{"formula": "NiSO4", "sg": "Cmcm", "xc": "DFT (PBEsol)", "mean atomic volume [Å³ per atom]": 10.5, "measured": "volume 10.68 Å³/atom (diffraction)"}
{"formula": "Be3ZnSe4", "sg": "P3m1", "xc": "hybrid DFT (HSE06)", "theoretical lowest direct band-gap energy E_dir [eV]": 3.937}
{"formula": "LuCuSbI", "sg": "P3m1", "xc": "PET-OMat-S+D3(BJ) (machine-learned potential)", "remark": "without LO-TO splitting", "highest phonon wavenumber at q = 0 (without LO–TO splitting) [cm⁻¹]": 207}
{"formula": "Ag2CuSn", "sg": "Pmn21", "case": "at 8 GPa", "xc": "DFT (PBEsol)", "mean atomic volume [Å³ per atom]": 15.8}
{"formula": "trigonal lanthanum bismuth aluminum oxide LaBiAl2O6", "sg": "P-3m1", "case": "fixed LaLuAl2O6 cell", "xc": "PW91", "theoretical band gap [eV]": 2.25}
{"formula": "trigonal scandium indium nitride Sc2InN3", "sg": "P-3m1", "xc": "DFT (LDA)", "theoretical lowest direct band-gap energy E_dir [eV]": 2.044}
{"formula": "monoclinic Hf3ZrCN3", "sg": "Pm", "case": "uniaxially strained by +1.6% along [100]", "xc": "DFT (PBEsol)", "near-Fermi-level density of states (DOS, window half-width ≈ 0.2 eV) [states/eV per atom]": 0.267, "strain energy [meV atom⁻¹]": 4.669, "applied uniaxial stress (σ > 0 for tension) [GPa]": 8.209}
{"formula": "rhombohedral GeSi13", "sg": "R3m", "xc": "Tersoff (force field)", "lowest optical phonon frequency at Γ (imaginary shown as negative) [cm⁻¹]": 59.26}
{"formula": "ScIn3Ga2N6", "sg": "Cm", "xc": "PET-OMat-S (machine-learned potential)", "remark": "without LO-TO splitting", "highest phonon wavenumber at q = 0 (without LO–TO splitting) [cm⁻¹]": 618}
{"formula": "Hf3CrN4", "sg": "Pm-3m", "case": "on the lattice of Hf3TiN4", "xc": "DFT (r2SCAN)", "total magnetic moment per atom [μB/atom]": 0.45}
{"formula": "hexagonal tantalum hafnium carbide TaHfC2", "sg": "P-6m2", "case": "fixed TaNbC2 cell", "xc": "SCAN", "near-Fermi-level density of states (DOS, window half-width ≈ 0.2 eV) [states/eV per atom]": 0.251, "⟨vF⟩ [10⁵ m/s]": 6.729}
{"formula": "rhombohedral indium gallium phosphide InGa2P3", "sg": "R3", "case": "at 3 GPa", "xc": "GFN1-xTB (tight binding)", "mean atomic volume [Å³ per atom]": 22.6}